First-principles data

According to optB88-vdW, ordered Sn0.5Ge0.5C in #8 ((001) in-plane biaxial strain of +0.5%) has a hole eff. mass (directional harmonic avg.) of 0.368 m_e.
At the DFT (LDA) level, Ni4SiGe3 in Pmn21 (+3% uniaxial strain along [001]) shows a theoretical VBM–CBM gap of 0.00 eV.
According to GW (G0W0 from PBE), GaP in R-3m has a theoretical minimum direct band gap of 1.761 eV. When GaP (F-43m) is measured, the smallest direct gap is 2.74 eV (gap at the Γ point).
At the PET-OMat-S (machine-learned potential) level, MgScGaSnN4 in Pm shows a Voigt–Reuss–Hill shear modulus of 58.98 GPa and a Young's modulus (Voigt–Reuss–Hill average) of 153.6 GPa.
According to HSE06@PBE, a nanosheet of cadmium diiodide (biaxial strain ε∥ = -2%) has a theoretical VBM–CBM gap of 3.25 eV.
At the HSE06@PBE level, Cs2LiInCl6 in #123 (+1.2% strain applied along the [110] axis) shows a theoretical minimum direct band gap of 2.495 eV.
According to HSE06@PBE, Y2InGaO6 in #187 has a theoretical VBM–CBM gap of 3.68 eV.
At the DFT (r2SCAN) level, a nanosheet of VZrSe4 shows a magnetic moment of 0.19 Bohr magnetons per atom.
According to PBE+D3(BJ), AsVSe4 in #187 has a mass density of 5.859 g cm⁻³, an average nearest-neighbor distance of 2.575 Å, a unit-cell parameter a of 3.354 Å, a c lattice constant of 12.86 Å and a ⟨dNN⟩ (As site, 6-fold coordination) of 2.650 Å.
At the PBE+U level, Cu4VO4 in #2 shows a unit-cell parameter a of 5.648 Å, a b-axis lattice constant of 5.835 Å and a c lattice constant of 8.311 Å.
According to DFT (PBE), TiAgCoAl in #99 has a density of electronic states g(E) within roughly 0.2 eV on either side of the Fermi level of 0.825 states/eV per atom, a ⟨vF⟩ of 2.864 10⁵ m/s, a spin polarization ratio near the Fermi energy of 26.06 %, a maximum atom-resolved spin moment of 0.461 μB, an intraband plasma frequency ωp (isotropic average) of 4.124 eV and a basal-plane Drude plasma energy ħω_p of 4.470 eV.
According to CHGNet 0.3.0 (machine-learned potential), rhombohedral Sb in R-3m has a V/N of 30.7 Å³/atom. As measured, it has a volume of 30.20 Å³/atom (diffraction).